According to LDA, hexagonal Mn₃Si (space group P6₃/mmc, no. 194) (remark: not the ground state) has a density of states within about 0.2 eV of the Fermi energy of 1.297 states/eV per atom, a spin polarisation in the vicinity of the Fermi level of 43.31 % and a largest local magnetic moment (spin contribution) of 1.460 μ_B. Experimentally, Mn3Si (Fm-3m) has an ordered moment of 0.19 μB (single crystal, for Mn, single-crystal neutron diffraction).
At the BEEF-vdW level, tetragonal Ti₄Fe (space group I4/m, no. 87) (under biaxial strain of +1.6% in the (001) plane, other dimensions fixed) shows a density of states within about 0.2 eV of the Fermi energy of 1.376 states/eV per atom, an energy difference ΔE with respect to the unstrained lattice of 5.792 meV per atom and an average in-plane stress (tensile positive) of 4.449 GPa.
According to r²SCAN, tetragonal Sn₃Ge₂C (space group I-4m2, no. 119) (+1% uniaxial strain parallel to [001]) has a density of states within about 0.2 eV of the Fermi energy of 0.107 states/eV per atom, an energy difference ΔE with respect to the unstrained lattice of 0.624 meV per atom and a stress along the uniaxial loading direction (positive for tension) of 0.805 GPa.
According to PBEsol, tetragonal ordered W₀.₅Mo₀.₅Pt₂ (space group P4/mmm, no. 123) has a density of states within about 0.2 eV of the Fermi energy of 0.701 states/eV per atom, a G_VRH of 126.3 GPa, a Hill-averaged Young's modulus of 330.8 GPa, an elastic constant C11 of 527.0 GPa, an elastic constant C12 of 131.7 GPa and an elastic constant C13 of 212.6 GPa.
At the r²SCAN level, orthorhombic Mn₂FeRu (space group Pmm2, no. 25) (P = 4 GPa) shows a density of states within about 0.2 eV of the Fermi energy of 1.079 states/eV per atom and an average electron speed at the Fermi level of 3.386 10⁵ m/s.
At the optB86b-vdW level, tetragonal Mg₄RhNi (space group I422, no. 97) (remark: doubtful) shows a density of states within about 0.2 eV of the Fermi energy of 0.462 states/eV per atom.
According to PBEsol, BaGaSiF (space group P4/nmm) (remark: doubtful) has a density of states within about 0.2 eV of the Fermi energy of 0.113 states/eV per atom.
According to HSE06, PtTe2 (space group P-3m1) (-0.5% uniaxial strain along [11-20]) has a density of states within about 0.2 eV of the Fermi energy of 0.312 states/eV per atom, an average electron speed at the Fermi level of 5.372 10⁵ m/s, an energy difference ΔE with respect to the unstrained lattice of 0.241 meV per atom and a stress along the uniaxial loading direction (positive for tension) of -0.584 GPa.
According to WC, Ir2CdAl (space group P4/mmm) (on the lattice of Ir2ZnAl) has a density of states within about 0.2 eV of the Fermi energy of 0.278 states/eV per atom.
According to WC, cubic LaAu₃B (space group Pm-3m, no. 221) has a density of states within about 0.2 eV of the Fermi energy of 0.441 states/eV per atom.
At the LDA level, tetragonal ordered Zr₂.₅Ti₀.₅Sn (space group I4/mmm, no. 139) shows a density of states within about 0.2 eV of the Fermi energy of 1.180 states/eV per atom.
According to r2SCAN+rVV10, Pb3Si2C3 (space group Fmm2) has a density of states within about 0.2 eV of the Fermi energy of 0.565 states/eV per atom.